When a neutral Li interstitial in LiTl2GaF6 [P-3m1] (30-atom cell, from the pure elements) is calculated with HSE06 (remark: doubtful: it includes the strain energy of another functional's geometry), the E$_{form}$ is 0.69 eV.
We ran r2SCAN+D3(BJ)-ATM on In substituting for Sr in SrZrO3 [Pnma] (1 in 8) and found that its energy of substitution is 5.41 eV.
When Sn substituting for Ga in GaVO4 [Cmcm] (1 in 6) is calculated with r2SCAN+D3(BJ), the total spin moment per cell is 1 μB and the max. atomic spin moment m$_s$ is 0.226 μB.
When Pt$_5$Ni$_4$Cu [#123] is calculated with PBEsol, the elastic constant C$_{13}$ is 198.5 GPa, the elastic constant C$_{33}$ is 297.8 GPa, the elastic constant C$_{44}$ is 125.7 GPa, the max. atomic spin moment m$_s$ is 0.739 μB, the ν$_{VRH}$ is 0.324 and the longitudinal sound velocity v$_l$ (polycrystalline) is 4.786 km/s.
When In$_6$GaSn$_2$ [#12] is calculated with r2SCAN, the near-Fermi-level density of states (DOS, window half-width ≈ 0.4 eV) is 0.436 states/eV per atom.
When IrSnS$_4$ [#10] is calculated with r2SCAN+D3(BJ), the mean layer spacing is 5.033 angstrom.
When the (10-11) surface of Cu7In6 [R-3m] (13.3 Å film) is calculated with HSEsol, the near-Fermi-level density of states (DOS, window half-width ≈ 0.2 eV) is 0.239 states/eV per atom.
We ran HSE06 on BeHgZnS$_3$ [#44] and found that its unit cell dimension a is 3.750 angstrom, its cell parameter along the b axis is 3.759 angstrom, its lattice parameter c is 16.72 angstrom, its crystal density is 5.231 g/cm^3, its average nearest-neighbor distance is 2.283 angstrom and its minimum distance between any two atoms is 2.166 angstrom.
We ran MS-PBEl on Na$_4$MgGe$_2$Se$_6$ [#5] and found that its calculated largest eigenvalue gap in the neighborhood of the Fermi level is 2.306 eV and its calculated E$_{gap}$ (HOMO-LUMO) is 2.306 eV. As measured, Na4MgGe2Se6 (C2) has a band gap of 2.53 eV (UV-vis-NIR diffuse reflectance).
We ran r2SCAN on the (100) surface of AgBiSTe [#129] (t$_{film}$ = 7.0 Å) and found that its average nearest-neighbor distance is 2.729 angstrom, its extent of the slab's atomic coordinates along the surface normal is 5.223 angstrom and its minimum distance between any two atoms is 2.557 angstrom.
We ran r2SCAN on substitutional Zr on the Ti site in CaTi$_2$O$_4$ [#63] (1-in-12 replacement) and found that its near-Fermi-level density of states (DOS, window half-width ≈ 0.4 eV) is 0.414 states/eV per atom.
When the (110) surface of Li2O [P42/mnm] (9.1 Å film) is calculated with EV93, the calculated energy band gap is 1.57 eV. In experiments on bulk Li2O (Fm-3m), the band gap is 8.0 eV.
When the (111) surface of PdIn2 [Fm-3m] (18.3 Å film) is calculated with HISS (remark: doubtful), the near-Fermi-level density of states (DOS, window half-width ≈ 0.2 eV) is 0.346 states/eV per atom.
We ran TM on substitutional In on the Bi site in Y$_2$BiO$_2$ [#139] (In doping level: 20%) and found that its near-Fermi-level density of states (DOS, window half-width ≈ 0.4 eV) is 0.223 states/eV per atom.
When a neutral Zn vacancy (next to 4 S) in HgZn4S3Te2 [Cm] (30-atom cell, from the pure elements) is calculated with SevenNet-0 (machine-learned potential), the E$_{form}$ is 1.88 eV.
When Fe substituting for Mn in MgMnPt2 [P4/mmm] (1 in 8) is calculated with PBEsol (remark: not the ground state), the near-Fermi-level density of states (DOS, window half-width ≈ 0.4 eV) is 0.404 states/eV per atom, the spin polarisation of the electronic states near the Fermi level is -14.15 %, the total spin moment per cell is 35.58 μB and the max. atomic spin moment m$_s$ is 3.950 μB.